Simulation summary

crystal & symmetry & system & functional & remark & result & measured \\
\hline
half-Heusler TiNiGe & F-43m & - & GGA-PBEsol & - & total (electronic + ionic) dielectric constant 27.8 & - \\
rhombohedral strontium nitride hydride (Sr$_{2}$NH) & R-3m & +2.4% [11-20] uniaxial strain, lateral dimensions fixed & vdW-DF-cx & - & E(ε) − E(0) 3.706 meV per atom; σ$_{uniaxial}$ (tensile > 0) 2.472 GPa & - \\
wurtzite aluminium nitride & - & under biaxial strain of -1.5% in the (0001) plane & PW91 & - & conduction-band effective mass 0.31 m_0 & - \\
monoclinic GaAl$_{2}$P$_{2}$As & Cm & - & PBEsol+D3 & doubtful: it includes the strain energy of another functional's geometry & heat of formation -0.47 eV/atom & - \\
Cu & Fm-3m & +3% uniaxial strain along [111], other dimensions held & r²SCAN & - & basal-plane ρ$_{e}$-ph at 300 K 1.840 micro-ohm cm; phonon-induced electrical resistivity in the c direction at 300 K 1.941 micro-ohm cm; electron-phonon coupling parameter 0.136; mean free path of electrons at 300 K 36.99 nm & unstrained Cu (Fm-3m): resistivity = 1.724 μΩ cm (293 K), electron–phonon coupling constant = 0.08 (femtosecond pump-probe reflectivity); unstrained Cu (fcc, Fm-3m): resistivity = 1.68 μΩ cm (273 K) \\
rhombohedral TiMoC & R3m & - & SevenNet-l3i5 (machine-learned potential) & without LO-TO splitting & maximum zone-center phonon frequency (no LO-TO splitting) 585 cm-1 & - \\
rhombohedral PtCoO$_{2}$ & R-3m & (0001)-plane biaxial strain: +4.5%, cell clamped out of plane & r²SCAN & - & average DOS within approximately ±0.2 eV of the Fermi level 0.105 states/eV per atom; Drude ħω_p (rms average over x, y and z) 4.503 eV; in-plane Drude plasma frequency 5.514 eV; (ρλ)_avg over directions 23.75 10⁻¹⁶ Ω m²; ρλ figure of merit for basal-plane transport 15.84 10⁻¹⁶ Ω m²; E(ε) − E(0) 63.16 meV per atom & - \\
cubic LiMgPdSn & F-43m & - & r²SCAN & - & volume 16.9 Å^3/atom & volume = 16.54 Å³/atom (diffraction) \\